Computed values

crystal & space group & system & expt. & theory & remark & result \\
\hline
Ti2Mo2N3 & Cmmm, no. 65 & - & - & GGA-PBEsol & - & net magnetic moment μ 0.00 μB per atom \\
Sc3RuCl4 (1 3 0) & I4/m, no. 87 & - & - & r²SCAN+rVV10 & - & surface energy per unit area 0.19 J m-2 \\
CdBeS2 & Pca2_1, no. 29 & P-for-S substitution & - & the study of a defect (r²SCAN+rVV10, against HSE06's band edges, with one trapped carrier's self-interaction removed) & - & E_f(defect) at EF = (EV + EC)/2 for the most favorable chemical potentials 1.04 eV \\
GaReO5 & I-4, no. 82 & - & - & r²SCAN & - & bulk modulus B 30 GPa \\
Hf2N2Po & P42/nmc & - & - & r²SCAN & - & average sound velocity vm 2.26 km s⁻¹; highest acoustic velocity v_max over all propagation directions 5.21 km s⁻¹; minimum acoustic velocity v_min over all propagation directions 1.43 km s⁻¹; characteristic acoustic impedance of the polycrystalline material 42.2 MRayl; Cahill's glass limit of the phonon thermal conductivity at 300 K 0.61 W m⁻¹ K⁻¹ \\
Rb2Ti2O5 & P-43m, no. 215 & - & - & r²SCAN & - & theoretical density 3.07 g/cm^3; energy relative to the most stable decomposition products 129 meV/atom; cohesive energy (E_coh) 5.56 eV/atom \\
Cd3(BO3)2 & R-3c & - & - & r²SCAN & - & enthalpy of formation -1.87 eV/atom \\
WO3 & Pmn2_1, no. 31 & - & WO3 (P21/c): volume = 13.24 Å³/atom (diffraction) & r²SCAN & - & mean atomic volume 15.1 Å3/atom \\
Mn2AlTe4 & Pnma & face: (1 0 0) & - & the study of a magnetic slab (r²SCAN) & - & calculated spin-resolved surface bandgap of a magnetic metal (one spin channel) 1.21 eV \\
NaPrO2 & I41/amd & - & - & r²SCAN+rVV10, without spin-orbit coupling, averaged at 300 K, over all directions & - & average hole effective mass 0.98 m₀ \\
V-phase Sc2AlSi2 (2 2 1) & - & - & - & r²SCAN & - & surface energy per unit area 1.45 J m-2 \\
Ru5Os3PdPt (0 0 1) & Pm, no. 6 & - & - & r²SCAN & on the Pd side of (001), with the saddle 0.01 eV below the gas & dissociative adsorption barrier of gas-phase H2 (r2SCAN) 0 eV \\